Calculated properties

Pb3Ca [Pm-3m, No. 221]; vdW-DF-cx; atomic volume: 29.5 Å³/atom [measured: volume = 29.25 Å³/atom (diffraction)]
Ta2MoCo9 [R3m], +1.6% biaxial strain in the (0001) plane; GGA-PBEsol; out-of-plane strain ε_⊥ for the (0001) orientation: -1.004 %
Pb2ZrTiO6 [P4/mmm], on the lattice of Ba2ZrTiO6; PBE0; calculated bandgap: 3.60 eV
TiSi2O6 [C222, No. 21], ε_biax = +1.5% in the (001) plane; r²SCAN; calculated bandgap: 4.59 eV
hawleyite (cadmium(II) sulfide); MACE-MPA-0+D3(BJ) (machine-learned potential) (remark: without LO-TO splitting); maximum zone-center phonon frequency (no LO-TO splitting): 224 cm^-1 [measured: CdS (F-43m): highest zone-centre phonon = 246 cm⁻¹ (film, 4.1 nm, 100 K, in situ resonant Raman)]
PtVHfTe6 [P3m1, No. 156], ε_biax = +1.5% in the (0001) plane; PBE+D3(BJ); atomic volume: 26.5 Å³/atom
TiZr3Hf2N6 [P3m1, No. 156]; r2SCAN+rVV10; DOS within ~0.4 eV of E_F: 0.323 states/eV per atom
zinc silicon nitride [P3m1, No. 156]; GGA-PBE; calculated minimum direct band gap: 0.667 eV
Pd3CoSe2Te2 [P3m1]; GGA-PBEsol; DOS within ~0.2 eV of E_F: 0.736 states/eV per atom
platinum ditelluride, nanosheet, +2.25% uniaxial strain along the shortest lattice vector; r²SCAN; EA: 4.09 eV
RhCo [R-3m], +3.6% biaxial strain in the (11-20) plane; PW91; DOS within ~0.2 eV of E_F: 1.537 states/eV per atom; average Fermi velocity: 3.350 10⁵ m/s; spin polarisation near the Fermi level: -35.97 %; maximum site-projected spin moment: 1.904 μ_B; strain energy: 39.12 meV per atom; half-trace of the in-plane stress tensor (compression negative): 12.92 GPa
Ti2NbZrSi4 [Pmmm, No. 47]; PET-OMat-S (machine-learned potential) (remark: without LO-TO splitting); maximum zone-center phonon frequency (no LO-TO splitting): 385 cm^-1
brookite (titania), ε_biax = -1.6% in the (010) plane; MACE-MPA-0+D3(BJ) (machine-learned potential); atomic volume: 10.7 Å³/atom [measured: unstrained TiO2 (Pbca): volume = 10.72 Å³/atom (diffraction)]
CeRu4P12 [Im-3]; LDA; lattice parameter a: 7.969 angstrom; crystal density: 6.011 g cm⁻³; mean distance to the closest neighbouring atom: 2.354 angstrom [measured: a = 8.042 Å (polycrystal, X-ray diffraction)]
ordered Ta0.5Nb0.5C [P-6m2, No. 187]; LDA (VWN); DOS within ~0.2 eV of E_F: 0.838 states/eV per atom; average Fermi velocity: 3.312 10⁵ m/s
PtSiCSn [P3m1, No. 156]; optB88-vdW; DOS within ~0.2 eV of E_F: 0.334 states/eV per atom
body-centered cubic tantalum metal, +0.8% uniaxial deformation along [110]; EAM (force field); strain energy: 0.711 meV per atom; uniaxial normal stress (compression negative): 1.599 GPa
Al4N3F3 [C2], +2% biaxial strain in the (001) plane, other dimensions held; r²SCAN; CBM effective mass: 0.36 m_e
HfTi3Si4 [Pm]; r²SCAN; DOS within ~0.4 eV of E_F: 0.326 states/eV per atom
PbZrO3 [Amm2], +3% biaxial strain in the (001) plane, other dimensions held; GGA-PBEsol; half-trace of the in-plane stress tensor (compression negative): 9.034 GPa
Al4TeSeS2 [P3m1], -1.5% uniaxial strain along [1-100]; PBE+D3(BJ); mean transverse strain ε_trans: 0.340 %
PtZrGe [F-43m, No. 216], under 2 GPa; GGA-PBE; calculated minimum direct band gap: 1.880 eV
NaLaHf2O6 [P4/mmm], at 12 GPa; GGA-PBE (remark: doubtful); elastic stiffness constant C11: 401.7 GPa; elastic stiffness constant C33: 431.5 GPa
TaCuAl10 [R-3], -2% uniaxial strain along [0001]; EAM (force field) (remark: doubtful: it relaxed to a cell whose proportions differ from the given one's by over 8%); atomic volume: 16.3 Å³/atom